Simulation summary

cubic perovskite BaZrO3 was studied in GW (G₀W₀@PBE), where its calculated VBM–CBM gap equals 4.61 eV. Experiment gives BaZrO3 (Pm-3m) a band gap of 5.0 eV (perovskite, powder, optical spectroscopy).
Within GW (G₀W₀@PBE), HfTiO4 (space group No. 119) (uniaxial [001] strain of +1%) is found to have a calculated VBM–CBM gap of 4.06 eV. Experimentally, HfTiO4 (orthorhombic, Pbcn) has an optical gap of 3.42 eV (film, annealed, indirect allowed transition, XPS Hf:Ti 0.38:0.62, optical absorption).
Sr2SnS4 (space group Ama2) was studied in HSE06@PBE, where its calculated VBM–CBM gap equals 3.56 eV.
ZrMoS4 (space group No. 187) was studied in PW91, where its calculated VBM–CBM gap equals 0.00 eV.
Within GW (G₀W₀@PBE), BaCaHf2O6 (space group P4/mmm) is found to have a calculated VBM–CBM gap of 5.26 eV.
ZnCdCu4Si2Se8 (space group No. 6) was studied in DFT-PBE, where its calculated VBM–CBM gap equals 0.48 eV.
An isolated sheet of PbTiCl3I3 (biaxial strain ε∥ = +1.6%) was studied in DFT-PBEsol, where its calculated VBM–CBM gap equals 1.39 eV.
CdZn2SeTe2 (space group No. 8) was studied in DFT (r2SCAN), where its calculated VBM–CBM gap equals 1.23 eV.
SrMg3 (space group No. 194) (+0.75% equibiaxial strain in (0001)) was studied in DFT-PBE, where its calculated VBM–CBM gap equals 0.00 eV.
Within DFT (r2SCAN), YTaO4 (space group No. 115) is found to have a calculated VBM–CBM gap of 2.84 eV. Experimentally, YTaO4 (phase not stated) has an optical gap of 5.1 eV (undoped, absorption and luminescence spectra).
Within HSE06@PBE, Mg2HfZrO6 (space group No. 123) is found to have a calculated VBM–CBM gap of 2.14 eV.
ZrTi3Si4 (space group No. 6) (uniaxial [100] strain of -3.6%) was studied in DFT (LDA), where its calculated VBM–CBM gap equals 0.00 eV.
Within DFT-PBE, TiZr2O6 (space group No. 71) is found to have a calculated VBM–CBM gap of 1.74 eV.
Within DFT-PBE, Sr2ZrPbO6 (space group No. 225) is found to have a calculated VBM–CBM gap of 2.69 eV.
SnZnO2 (space group No. 156) was studied in HSEsol, where its calculated VBM–CBM gap equals 0.68 eV.
Within hybrid DFT (HSE06), LiF (space group F-43m) is found to have a calculated VBM–CBM gap of 10.32 eV. When LiF (Fm-3m) is measured, the band gap is 13.6 eV (direct).
Within DFT-PBE, Cd2SSe (space group R3m) (+5.4% shear strain between [11-20] and [0001]) is found to have a calculated VBM–CBM gap of 0.58 eV.
ZrSnSe4 (space group No. 164) was studied in DFT (LDA), where its calculated VBM–CBM gap equals 0.22 eV.
Within DFT (r2SCAN), GaSBr (space group No. 59) (-3.6% strain along the [010] axis, no transverse cell relaxation) is found to have a calculated VBM–CBM gap of 1.56 eV.
Within DFT-PBEsol, TiSi3O8 (space group No. 164) (P3m1-ordered, unlike-pair fraction 20%) is found to have a calculated VBM–CBM gap of 3.23 eV.
HfTiSi2O8 (space group No. 47) (-3% equibiaxial strain in (010)) was studied in GLLB-SC, where its calculated VBM–CBM gap equals 3.41 eV.
Pb2CdI6 (space group P3m1) was studied in rev-vdW-DF2, where its calculated VBM–CBM gap equals 1.87 eV.
Within GW (G₀W₀@PBE), InAlP2 (space group P-4m2) (-0.5% uniaxial strain along [001]) is found to have a calculated VBM–CBM gap of 2.27 eV. Experiment gives Al0.5In0.5P (alloy, F-43m) a smallest direct gap of 2.61 eV (film, 6e+17 carriers per cm³, p-type cladding layer in laser structure, photoreflectance).
Within HSEsol, Ge2C3 (space group No. 166) is found to have a calculated VBM–CBM gap of 1.11 eV.